Task: estimate the harmonic phonons (r2SCAN+U, with PBEsol+U's Born charges) result for Ni17O4(AsO6)2(AsO4)4 (space group P2/m).
Answer: lowest ω_opt(Γ) (r2SCAN+U, < 0 if imaginary) 111 cm^-1, ⟨ωph⟩ (r2SCAN+U) 382 cm^-1, zero-point vibrational energy (ZPVE) calculated with r2SCAN+U 71.0 meV/atom, maximum phonon frequency (r2SCAN+U) 866 cm^-1, one-dimensional root-mean-square displacement of oxygen at 0 K from r2SCAN+U 0.0524 Å and ⟨F⟩_O (r2SCAN+U) 244 N/m

Task: estimate the harmonic phonons (r2SCAN+U, with PBEsol+U's Born charges) result for Cr2O3 (space group R-3c).
Answer: lowest ω_opt(Γ) (r2SCAN+U, < 0 if imaginary) 259 cm^-1, ω_max(Γ) (r2SCAN+U, no LO-TO splitting) 678 cm^-1, minimum phonon frequency over cell-doubling q-points calculated with r2SCAN+U (negative values indicate imaginary modes) 154 cm^-1, r2SCAN+U most negative phonon frequency (0 if no imaginary modes) 0 cm^-1, maximum phonon frequency (r2SCAN+U) 704 cm^-1 and ⟨ωph⟩ (r2SCAN+U) 427 cm^-1

Q: What does r2SCAN+U, harmonic give for orthorhombic Pd3CuO4 (space group No. 53)?
A: The lowest ω_opt(Γ) (r2SCAN+U, < 0 if imaginary) is 98 cm^-1, the ω_max(Γ) (r2SCAN+U, no LO-TO splitting) is 647 cm^-1, the minimum phonon frequency over cell-doubling q-points calculated with r2SCAN+U (negative values indicate imaginary modes) is 41 cm^-1, the r2SCAN+U most negative phonon frequency (0 if no imaginary modes) is 0 cm^-1, the maximum phonon frequency (r2SCAN+U) is 647 cm^-1 and the ⟨ωph⟩ (r2SCAN+U) is 353 cm^-1.

Task: estimate the harmonic phonons (r2SCAN+U, with PBEsol+U's Born charges) result for rhombohedral WNpO6 (space group No. 148).
Answer: lowest ω_opt(Γ) (r2SCAN+U, < 0 if imaginary) 110 cm^-1, ω_max(Γ) (r2SCAN+U, no LO-TO splitting) 943 cm^-1, minimum phonon frequency over cell-doubling q-points calculated with r2SCAN+U (negative values indicate imaginary modes) -254 cm^-1, r2SCAN+U most negative phonon frequency (0 if no imaginary modes) -254 cm^-1 and maximum phonon frequency (r2SCAN+U) 943 cm^-1

Q: What does r2SCAN+U, harmonic give for tetragonal W2GaZn2Pb2AgO12 (space group No. 142)?
A: The lowest ω_opt(Γ) (r2SCAN+U, < 0 if imaginary) is -7 cm^-1, the ω_max(Γ) (r2SCAN+U, no LO-TO splitting) is 840 cm^-1, the minimum phonon frequency over cell-doubling q-points calculated with r2SCAN+U (negative values indicate imaginary modes) is 12 cm^-1 and the maximum phonon frequency (r2SCAN+U) is 840 cm^-1.

Q: What does r2SCAN+U, harmonic give for orthorhombic I titania?
A: The lowest ω_opt(Γ) (r2SCAN+U, < 0 if imaginary) is 121 cm^-1, the ω_max(Γ) (r2SCAN+U, no LO-TO splitting) is 841 cm^-1, the minimum phonon frequency over cell-doubling q-points calculated with r2SCAN+U (negative values indicate imaginary modes) is 74 cm^-1, the r2SCAN+U most negative phonon frequency (0 if no imaginary modes) is 0 cm^-1, the maximum phonon frequency (r2SCAN+U) is 842 cm^-1 and the ⟨ωph⟩ (r2SCAN+U) is 412 cm^-1.
Experiment gives TiO2 (rutile, P42/mnm) a highest zone-centre phonon of 826 cm⁻¹ (Raman).

Task: estimate the harmonic phonons (r2SCAN+U, with PBEsol+U's Born charges) result for trigonal lithium vanadium oxyfluoride (space group No. 164).
Answer: lowest ω_opt(Γ) (r2SCAN+U, < 0 if imaginary) 143 cm^-1, ω_max(Γ) (r2SCAN+U, no LO-TO splitting) 652 cm^-1, minimum phonon frequency over cell-doubling q-points calculated with r2SCAN+U (negative values indicate imaginary modes) 68 cm^-1, r2SCAN+U most negative phonon frequency (0 if no imaginary modes) 0 cm^-1, maximum phonon frequency (r2SCAN+U) 693 cm^-1 and ⟨ωph⟩ (r2SCAN+U) 356 cm^-1

Q: What does r2SCAN+U, harmonic give for zircon-type lutetium orthovanadate (space group No. 141) (element: V)?
A: The lowest ω_opt(Γ) (r2SCAN+U, < 0 if imaginary) is 97 cm^-1, the ω_max(Γ) (r2SCAN+U, no LO-TO splitting) is 922 cm^-1, the minimum phonon frequency over cell-doubling q-points calculated with r2SCAN+U (negative values indicate imaginary modes) is 56 cm^-1, the r2SCAN+U most negative phonon frequency (0 if no imaginary modes) is 0 cm^-1, the maximum phonon frequency (r2SCAN+U) is 978 cm^-1 and the ⟨ωph⟩ (r2SCAN+U) is 385 cm^-1.
As measured, it has a highest zone-centre phonon of 900 cm⁻¹ (single crystal, polarized micro-Raman spectroscopy).

Task: estimate the r2SCAN+U, harmonic result for tetragonal CuTlO (space group No. 119).
Answer: lowest ω_opt(Γ) (r2SCAN+U, < 0 if imaginary) 9 cm^-1, ω_max(Γ) (r2SCAN+U, no LO-TO splitting) 554 cm^-1, minimum phonon frequency over cell-doubling q-points calculated with r2SCAN+U (negative values indicate imaginary modes) -6 cm^-1 and maximum phonon frequency (r2SCAN+U) 575 cm^-1

Task: estimate the harmonic phonons (r2SCAN+U, with PBEsol+U's Born charges) result for rhombohedral BaCoS2O8 (space group No. 148).
Answer: lowest ω_opt(Γ) (r2SCAN+U, < 0 if imaginary) 95 cm^-1, ω_max(Γ) (r2SCAN+U, no LO-TO splitting) 1158 cm^-1, minimum phonon frequency over cell-doubling q-points calculated with r2SCAN+U (negative values indicate imaginary modes) 60 cm^-1, r2SCAN+U most negative phonon frequency (0 if no imaginary modes) 0 cm^-1, maximum phonon frequency (r2SCAN+U) 1202 cm^-1 and ⟨ωph⟩ (r2SCAN+U) 479 cm^-1

Task: estimate the r2SCAN+U, harmonic result for cubic Ni3LiO4 (space group No. 221).
Answer: lowest ω_opt(Γ) (r2SCAN+U, < 0 if imaginary) 164 cm^-1, ω_max(Γ) (r2SCAN+U, no LO-TO splitting) 492 cm^-1, minimum phonon frequency over cell-doubling q-points calculated with r2SCAN+U (negative values indicate imaginary modes) 143 cm^-1, r2SCAN+U most negative phonon frequency (0 if no imaginary modes) 0 cm^-1, maximum phonon frequency (r2SCAN+U) 512 cm^-1 and ⟨ωph⟩ (r2SCAN+U) 332 cm^-1

Task: estimate the r2SCAN+U, harmonic result for triclinic MoLi4O5 (space group No. 2).
Answer: lowest ω_opt(Γ) (r2SCAN+U, < 0 if imaginary) 78 cm^-1, ω_max(Γ) (r2SCAN+U, no LO-TO splitting) 822 cm^-1, minimum phonon frequency over cell-doubling q-points calculated with r2SCAN+U (negative values indicate imaginary modes) 50 cm^-1, r2SCAN+U most negative phonon frequency (0 if no imaginary modes) 0 cm^-1, maximum phonon frequency (r2SCAN+U) 860 cm^-1 and ⟨ωph⟩ (r2SCAN+U) 390 cm^-1

Q: What does harmonic phonons (r2SCAN+U, with PBEsol+U's Born charges) give for CuNi4O5 (space group Cmcm)?
A: The lowest ω_opt(Γ) (r2SCAN+U, < 0 if imaginary) is 17 cm^-1, the ⟨ωph⟩ (r2SCAN+U) is 324 cm^-1, the zero-point vibrational energy (ZPVE) calculated with r2SCAN+U is 60.2 meV/atom, the maximum phonon frequency (r2SCAN+U) is 582 cm^-1 and the CV/V (r2SCAN+U, harmonic, T = 298 K) is 3.58 MJ/(m³·K).

Q: What does harmonic phonons (r2SCAN+U, with PBEsol+U's Born charges) give for Ca4Cu5O10 (space group Cmme)?
A: The lowest ω_opt(Γ) (r2SCAN+U, < 0 if imaginary) is 46 cm^-1, the ⟨ωph⟩ (r2SCAN+U) is 329 cm^-1, the zero-point vibrational energy (ZPVE) calculated with r2SCAN+U is 61.2 meV/atom, the maximum phonon frequency (r2SCAN+U) is 687 cm^-1, the one-dimensional root-mean-square displacement of calcium at 0 K from r2SCAN+U is 0.0485 Å and the ⟨F⟩_Ca (r2SCAN+U) is 130 N/m.

Task: estimate the harmonic phonons (r2SCAN+U, with PBEsol+U's Born charges) result for orthorhombic Ti3O4 (space group No. 36).
Answer: lowest ω_opt(Γ) (r2SCAN+U, < 0 if imaginary) 89 cm^-1, ω_max(Γ) (r2SCAN+U, no LO-TO splitting) 628 cm^-1, minimum phonon frequency over cell-doubling q-points calculated with r2SCAN+U (negative values indicate imaginary modes) 58 cm^-1, r2SCAN+U most negative phonon frequency (0 if no imaginary modes) 0 cm^-1, maximum phonon frequency (r2SCAN+U) 692 cm^-1 and ⟨ωph⟩ (r2SCAN+U) 351 cm^-1

Q: What does harmonic phonons (r2SCAN+U, with PBEsol+U's Born charges) give for monoclinic ULi3F6 (space group No. 11)?
A: The lowest ω_opt(Γ) (r2SCAN+U, < 0 if imaginary) is 36 cm^-1, the ⟨ωph⟩ (r2SCAN+U) is 291 cm^-1, the zero-point vibrational energy (ZPVE) calculated with r2SCAN+U is 54.0 meV/atom and the maximum phonon frequency (r2SCAN+U) is 643 cm^-1.